First-principles data

[GFN1-xTB (tight binding)] InGa5As6 (P3m1, trigonal): G_VRH = 22.36 GPa, Hill Young's modulus EH = 59.46 GPa, C11 = 90.72 GPa, C12 = 44.03 GPa, C13 = 39.95 GPa, C33 = 93.69 GPa
[PBE+U] MnTi5Ba6O18 (P3m1, trigonal): maximum spin magnetic moment on a single atom = 3.110 μ_B
[PBE] ScNi5 (P6/mmm), -1.2% biaxial strain in the (10-10) plane: density of states within about 0.2 eV of the Fermi energy = 0.999 states/eV per atom, DOS spin polarization near EF = -25.98 %, maximum spin magnetic moment on a single atom = 0.358 μ_B, strain energy = 3.767 meV atom⁻¹, mean in-plane normal stress in the tension-positive convention = -3.745 GPa
[r2SCAN] Ni3Pt3FeMn (P-4m2, tetragonal), +3% (001) biaxial strain, out-of-plane dimension fixed: net spin moment = 1.3 μB/atom
[optB88-vdW] Hf2GeO6 (P-3m1, trigonal): hole effective mass (harmonic mean over directions) = 1.020 m₀
[PET-OMat-S (machine-learned potential)] TiW2NbO8 (Pmmm) (remark: doubtful: it relaxed to a cell whose proportions differ from the given one's by over 8%): volume = 12 Å³ per atom
[SCAN] Ga2S2Te (I41md): calculated min. direct gap = 2.504 eV
[LDA] V2WMoS8 (P-6m2), +0.75% biaxial strain in the (0001) plane: net spin moment = 0.0 μB/atom
[SevenNet-l3i5 (machine-learned potential)] Al2BiLaO6 (R32, rhombohedral): E_f = -2.7 eV per atom
[r2SCAN] GaV4S8 (F-43m, cubic): E_f = -1.1 eV per atom
[LDA] Cs2Te (caesium telluride) (Fm-3m, cubic): relative total energy (P63/mmc phase taken as zero) = 20.85 meV atom⁻¹
[r2SCAN+D3(BJ)] rhombohedral antimony triiodide (remark: doubtful): average electron effective mass = 0.67 m₀
[PET-OMat-S (machine-learned potential)] Si3Sb4 (P63/m): C44 = 9.25 GPa, Poisson's ratio (Voigt–Reuss–Hill average) = 0.376, polycrystalline P-wave velocity = 3.378 km s⁻¹, isotropic aggregate VS = 1.506 km s⁻¹, elastic Debye temperature θD = 157.7 K
[PBE] ZnCd2MgSe4 (I-4, tetragonal): hole effective mass (harmonic mean over directions) = 0.267 m₀
[HSE06@PBE] ZnMgO2 (P-3m1, trigonal), +2.4% [11-20] uniaxial strain, lateral dimensions fixed: calculated bandgap energy = 3.6 eV [observed: Mg0.5Zn0.5O (alloy): band gap 4.5 eV (film)]
[PBE] Pb3P2As4I4 (P3m1, trigonal): volume = 41 Å³ per atom
[PBE] LuGaO3 (Cm, monoclinic) (remark: doubtful: the cells may differ in a second way, such as a distortion that only some of them made, so their differences needn't come from the stated change): volume = 12 Å³ per atom
[PBEsol] hcp iridium, at a pressure of 5 GPa: volume = 14 Å³ per atom [observed: Ir (Fm-3m) at ambient pressure: volume 14.15 Å³/atom (diffraction)]
[PBEsol] Nb4HfC2N3 (R3m, rhombohedral): volume = 11 Å³ per atom
[HSE06@PBE] WSeTe (P-6m2, hexagonal): calculated bandgap energy = 1.1 eV
[PBEsol] TaVCN (P3m1): density = 10.84 g cm⁻³, average nearest-neighbour interatomic distance = 2.128 Å, a-axis lattice constant = 2.884 Å, lattice parameter c = 5.483 Å, mean distance d_avg of the 6 nearest atoms from the V site = 2.108 Å
[PBE+D3(BJ)] MgCl2 (magnesium dichloride) (Ibam, orthorhombic): density = 2.067 g cm⁻³, average nearest-neighbour interatomic distance = 2.371 Å, a-axis lattice constant = 6.153 Å, lattice parameter c = 6.480 Å, mean distance d_avg of the 4 nearest atoms from the Mg site = 2.371 Å [observed: MgCl2 (hexagonal, R-3m): density 2320 kg/m³ (298 K)]
[r2SCAN] CdO (cadmium(II) oxide) (Fm-3m, cubic) (remark: doubtful: the gap is so narrow that the bands may be crossed or inverted): calculated min. direct gap = 1.329 eV [observed: smallest direct gap 2.26 eV (polycrystal, optical, degenerate n-type, annealed at 900 C, Burstein shifted, photocurrent spectroscopy)]
[PET-MAD-S 1.6 (machine-learned potential)] AlGa2As2Sb (Imm2, orthorhombic), ε_[100] = +1.5%, uniaxial: strain energy = 1.702 meV atom⁻¹, uniaxial stress σ (positive in tension) = 1.438 GPa
[LDA] ZnPb3O4 (I4mm) (remark: doubtful): hole effective mass (harmonic mean over directions) = 1.127 m₀
[PBE+U] NiLi2As2O7 (Imma, orthorhombic): volume = 14 Å³ per atom
[PBE] Pt2Ge (Pnma): density of states within about 0.4 eV of the Fermi energy = 0.254 states/eV per atom
[r2SCAN+rVV10] 1T-TiS2 (P-3m1), -1% biaxial strain in the (0001) plane: strain perpendicular to the (0001) plane = 0.482 %
[SevenNet-l3i5 (machine-learned potential)] Nb2TaP3 (I4/mmm, tetragonal) (remark: doubtful: it relaxed to a cell whose proportions differ from the given one's by over 8%; without LO-TO splitting): highest-frequency Γ mode without LO–TO splitting = 402 1/cm
[LDA] PdFe (P-3m1): calculated bandgap energy = 0.0 eV
[PBE] Cs2AgBiCl6 double perovskite (Fm-3m): density = 4.026 g cm⁻³, average nearest-neighbour interatomic distance = 2.961 Å, a-axis lattice constant = 10.95 Å, mean distance d_avg of the 6 nearest atoms from the Bi site = 2.732 Å [observed: a = 10.751 Å (single crystal, 293 K, single-crystal X-ray diffraction)]
[PBEsol] VMg4N4 (P-43m, cubic), (110)-plane biaxial strain: -2.4%: net spin moment = 0.1 μB/atom